* Ta5V3N8 [Fmm2], +2.25% shear strain between [001] and [100]: r²SCAN average nearest-neighbour interatomic distance 2.138 Å, shortest N–neighbor distance in the first coordination shell 2.123 Å, maximum distance from N to its first-shell neighbors 2.225 Å
* intermetallic TaW₂Mo [#10]: GGA-PBEsol unit-cell edge length a 2.757 Å, b lattice parameter 4.493 Å, unit-cell edge length c 5.250 Å, ρ_calc 16.73 g/cm³, average nearest-neighbour interatomic distance 2.738 Å, conventional-cell β 100.3 °
* Ge₂Sc₂S₅, freestanding sheet: PET-MAD-S 1.6 (machine-learned potential) ΔHf -1.3 eV atom⁻¹
* niobium monophosphide (NbP) [#109], +2.25% (001) biaxial strain: PET-OMat-S (machine-learned potential) energy difference ΔE with respect to the unstrained lattice 17.26 meV atom⁻¹, average in-plane stress (σxx + σyy)/2 (tensile > 0) 7.415 GPa
* cadmium metastannate (CdSnO₃) [#12]: r²SCAN unit-cell edge length a 12.10 Å, b lattice parameter 3.256 Å, unit-cell edge length c 7.270 Å, ρ_calc 6.767 g/cm³, average nearest-neighbour interatomic distance 2.055 Å, conventional-cell β 107.0 °; vs expt.: CdSnO3 (perovskite type, Pnma): density 7.615 g/cm³ (X-ray cell volume)
* TiSiC₂ [#186], +0.8% (11-20) biaxial strain: GGA-PBE volume per atom 12 Å³ per atom
* TlGaSSe, freestanding sheet: GGA-PBE (remark: doubtful) electron affinity χ 4.8 eV
* Re3B [Cmcm], -2.25% biaxial strain in the (001) plane: CHGNet 0.3.0 (machine-learned potential) energy difference ΔE with respect to the unstrained lattice 7.776 meV atom⁻¹, average in-plane stress (σxx + σyy)/2 (tensile > 0) -4.718 GPa
* intermetallic W₇Co [#229]: GGA-PBE volume per atom 16 Å³ per atom
* 4H-carborundum [#186], +1.5% (0001) biaxial strain, out-of-plane dimension fixed: GGA-PBE (remark: without LO-TO splitting) highest phonon wavenumber at q = 0 (without LO–TO splitting) 876 cm^-1; vs expt.: unstrained SiC (3C (zinc blende), F-43m): highest zone-centre phonon 797.5 cm⁻¹ (292 K, FTIR reflectance)
* Ti₆AlSiC₄ [#187], uniaxially strained by +2% along [1-100]: GGA-PBE mean transverse normal strain -0.386 %
* RuIrCo [P3m1], +2% uniaxial strain along [11-20], other dimensions held: AM05 mean density of states in a window of roughly ±0.4 eV centred on EF 1.239 states/eV per atom, maximum site-projected spin moment 1.378 μB
* MnCoB₈ (manganese cobalt boride) [#10], +3% (001) biaxial strain: GGA-PBEsol mean density of states in a window of roughly ±0.2 eV centred on EF 0.420 states/eV per atom, DOS spin polarization near EF -0.68 %, maximum site-projected spin moment 0.558 μB
* intermetallic AgCuAl [#156]: MS2 calculated VBM–CBM gap 0.0 eV
* SnBiSbTe₄, freestanding sheet, biaxial strain ε∥ = +1%: GGA-PBEsol E_vac − E_VBM 5.1 eV
* CdZnHg₂Te₄ (cadmium zinc mercury telluride) [#111], uniaxially strained by +2% along [001]: GGA-PBEsol mean transverse normal strain -0.827 %
* SrC2N2S2 [C2/c], -3% biaxial strain in the (001) plane: PET-OMAD-S (machine-learned potential) volume per atom 18 Å³ per atom; vs expt.: unstrained SrC2N2S2 (C2/c): volume 19.12 Å³/atom (diffraction)
* Zr₂VWSe₈ (zirconium vanadium tungsten selenide), freestanding sheet, biaxial strain ε∥ = +1.2%: GGA-PBE (remark: not the ground state; doubtful) maximum site-projected spin moment 1.602 μB
* Nb₄AlTe₈ (niobium aluminum telluride) [#216], +3% (111) biaxial strain: GGA-PBEsol volume per atom 27 Å³ per atom
* TiYAl₂O₆ (titanium yttrium aluminum oxide) [#123], P = 20 GPa: GGA-PBE mean density of states in a window of roughly ±0.2 eV centred on EF 0.232 states/eV per atom, DOS spin polarization near EF 99.44 %, maximum site-projected spin moment 0.970 μB
* marcasite ferrous disulfide [#58]: PET-MAD-S 1.6 (machine-learned potential) volume per atom 13 Å³ per atom; vs expt.: volume 13.61 Å³/atom (diffraction)
* HfTi₃O₈ (hafnium titanium oxide) [#6], -2% (001) biaxial strain: PET-OMAD-S (machine-learned potential) energy difference ΔE with respect to the unstrained lattice 2.041 meV atom⁻¹, average in-plane stress (σxx + σyy)/2 (tensile > 0) -0.891 GPa
* intermetallic Mn₂CoPd [#123], uniaxially strained by +2% along [001]: GGA-PBEsol (remark: doubtful) mean density of states in a window of roughly ±0.2 eV centred on EF 0.584 states/eV per atom
* intermetallic Eu₂PtAu [#225], +1.2% (001) biaxial strain: GGA-PBEsol (remark: doubtful) mean density of states in a window of roughly ±0.2 eV centred on EF 1.594 states/eV per atom, DOS spin polarization near EF 70.77 %
* Ga2AlAs3 [Imm2], +4.5% biaxial strain in the (001) plane: AM05 (remark: doubtful: the gap is so narrow that the bands may be inverted) harmonic mean of the directional hole effective masses 0.060 m₀
* SnO2 [P42/mnm], on the lattice of TiO2: HSE calculated VBM–CBM gap 4.5 eV; vs expt.: SnO2 (P42/mnm): band gap 3.7 eV (n-type)
* SnCSiO6 [P2]: GGA-PBE harmonic mean of the directional hole effective masses 2.507 m₀
* WTiO₄ (tungsten titanium oxide) [#65], +1.5% (001) biaxial strain: r²SCAN mean density of states in a window of roughly ±0.2 eV centred on EF 0.579 states/eV per atom
* CsKPb₂I₆ (cesium potassium lead iodide) [#123]: GGA-PBEsol calculated VBM–CBM gap 1.2 eV
* Ru5Cu2Al7 [P4/mmm]: PET-OMat-S (machine-learned potential) C44 103.1 GPa, ν (Hill average) 0.270, polycrystalline longitudinal sound velocity 6.323 km/s, vt (polycrystal) 3.551 km/s, θD from the mean sound velocity 494.3 K
* cubic zirconium(IV) oxide [#225], P = 3 GPa: GGA-PBEsol volume per atom 11 Å³ per atom; vs expt.: ZrO2 (Fm-3m) at ambient pressure: volume 10.99 Å³/atom (diffraction)
* InY2AlN4 [P3m1]: HSE06@PBE calculated direct band gap 2.086 eV